FeCoPdNi (Pmm2, No. 25) by EAM (force field) => compression modulus 160 GPa
cubic sodium hexafluoroarsenate(V) (Fm-3m, No. 225), on the lattice of NaPF6 by PBE => electron effective mass 0.91 m_e
La2FeO4 (Fmmm, No. 69) by MACE-MPA-0 (machine-learned potential) (remark: not the ground state; doubtful) => shear modulus (VRH average) 42.87 GPa, E_VRH 115.1 GPa, frequency of the highest optical mode at Γ in the computed cell 611.8 cm^-1, Poisson's ratio (Voigt–Reuss–Hill average) 0.343, longitudinal sound speed in the polycrystalline material 5.177 km/s, speed of sound (shear waves, polycrystal) 2.532 km/s
cadmium metastannate (CdSnO3) (R32, No. 155), +3% biaxial strain in the (11-20) plane by PBE => (11-20) out-of-plane strain -3.026 %
beta-tetraphosphorus pentasulfide, +5.4% shear strain between [100] and [010] by LAK => electron effective mass 0.85 m_e
Ti2CN (R-3m, No. 166), +1% biaxial strain in the (0001) plane by PBEsol => volume 10 Å³ per atom
Al2B3N5 (R3m, No. 160) by PET-OMat-S (machine-learned potential) => enthalpy of formation -1.0 eV/atom
B1 silver monochloride, -1.5% biaxial strain in the (110) plane by PBEsol => volume 20 Å³ per atom; vs experiment: unstrained AgCl (Fm-3m): volume 21.33 Å³/atom (diffraction)
Ba2SnTiO6 (Fm-3m, No. 225) by revPBE (remark: doubtful: it includes the strain energy of another functional's geometry) => relative energy E_rel (reference: Pmm2 structure) -0.31 meV per atom
Cs4ZnCl6 (Im-3m, No. 229) by WC => calculated Eg 4.0 eV
Ta5MoN6 (P-6m2), +1.2% biaxial strain in the (0001) plane by r²SCAN => (0001) out-of-plane strain -0.460 %
Cs3YBr6 (Fm-3m, No. 225) by MS2 (remark: doubtful: it includes the strain energy of another functional's geometry) => enthalpy of formation -2.0 eV/atom
RuNiCu (I4mm, No. 107) by PBE => volume 12 Å³ per atom
carbon dioxide (CO2) (Ima2, No. 46) by PBEsol => volume 9 Å³ per atom; vs experiment: CO2 (Pa-3): volume 14.82 Å³/atom (150 K, diffraction)
chromic iodide (CrI3), freestanding sheet by PBEsol => magnetization M 0.8 μB per atom
cubic BaMoO3 by PBE => enthalpy of formation -2.4 eV/atom; vs experiment: formation enthalpy -1228 kJ/mol, or -2.546 eV/atom (cubic perovskite, powder, 298.15 K, oxygen bomb calorimetry)
IrNiGeSi (Pm, No. 6), -1.5% biaxial strain in the (001) plane by PBEsol => lattice parameter a 5.305 angstrom, unit-cell parameter b 3.373 angstrom, lattice parameter c 6.037 angstrom, mass density 10.81 g cm⁻³, nearest-neighbor distance averaged over all atoms 2.344 angstrom, minimum first-shell distance around Ge 2.357 angstrom
Ti2NbMoS8 (C2/m, No. 12) by MACE-MPA-0 (machine-learned potential) => volume 19 Å³ per atom
t-hafnium dioxide, +1.2% uniaxial strain along [001] by MACE-MPA-0+D3(BJ) (machine-learned potential) => strain energy Es 1.386 meV per atom, uniaxial tensile stress (negative in compression) 3.235 GPa
Ti2CS MAX phase by optB88-vdW => volume 13 Å³ per atom; vs experiment: volume 12.49 Å³/atom (diffraction)
YFeNi4Se8 (F-43m), at 6 GPa by PBE => DOS within ~0.4 eV of EF 0.649 states/eV per atom, near-EF spin polarization -21.43 %, max. atomic spin moment ms 2.594 Bohr magnetons
Ga2Al2AsSb3 (Pm) by r²SCAN => enthalpy of formation -0.3 eV/atom
SnHf3Se8 (P-4, No. 81) by WC (remark: doubtful: it includes the strain energy of another functional's geometry) => enthalpy of formation -0.7 eV/atom
ordered W0.75Mo0.25S2 (Imm2, No. 44) by LDA (remark: doubtful) => electron effective mass 0.54 m_e